Crystal & Symmetry & System & Functional & Remark & Highest optical phonon frequency at Γ [1/cm] & lab value \\
\hline
hexagonal GeTiO4 & P63mc & - & r2SCAN+D3(BJ) & without LO-TO splitting & 1058 & - \\
BeZnS2 & P3m1 & - & DFT-PBE & without LO-TO splitting & 550 & - \\
rhombohedral AlYO3 & R-3c & +2.25% biaxial strain in the (0001) plane, other dimensions held & SevenNet-0+D3(BJ) (machine-learned potential) & without LO-TO splitting & 707 & - \\
hexagonal MoW2N3 & P-6m2 & +2% biaxial strain in the (0001) plane & DFT-PBEsol & without LO-TO splitting & 481 & - \\
rhombohedral ordered In1.5Ga0.5S3 & R3 & - & MACE-MPA-0 (machine-learned potential) & without LO-TO splitting & 317 & - \\
L10 PdPt & - & -1.5% biaxial strain in the (001) plane & DFT-PBEsol & without LO-TO splitting & 215 & - \\
trigonal GaInCu2O4 & P-3m1 & +1.5% uniaxial strain along [0001] & MACE-MPA-0+D3(BJ) (machine-learned potential) & without LO-TO splitting & 653 & - \\
orthorhombic TaZr2TiSi4 & Pmmm & - & PET-OMAD-S (machine-learned potential) & without LO-TO splitting & 369 & - \\
Y3Sc2GaN6 & P3m1 & - & PET-OMAD-S (machine-learned potential) & without LO-TO splitting & 614 & - \\
monoclinic Zn2Hg3S3Se2 & Cm & - & PET-OMat-S (machine-learned potential) & without LO-TO splitting & 289 & - \\
Cs2GeI6 & Fm-3m & -3.6% uniaxial strain along [110] & PW91 & without LO-TO splitting & 157 & - \\
tetragonal InScY2N4 & I-4m2 & +4.5% biaxial strain in the (001) plane & DFT-PBE & without LO-TO splitting & 521 & - \\
trigonal AlBN2 & P3m1 & - & DFT-PBEsol & without LO-TO splitting & 1019 & - \\
cubic K3Bi & Fm-3m & - & DFT (r2SCAN) & without LO-TO splitting & 112 & - \\
greenockite (CdS) & - & +4.5% shear strain between [11-20] and [0001] & DFT-PBE & without LO-TO splitting & 281 & CdS (F-43m): highest zone-centre phonon = 246 cm⁻¹ (film, 4.1 nm, 100 K, in situ resonant Raman) \\
beta-GaS & P63/mmc & - & r2SCAN+D3(BJ) & without LO-TO splitting & 367 & highest zone-centre phonon = 359 cm⁻¹ (layered hexagonal, Raman spectroscopy) \\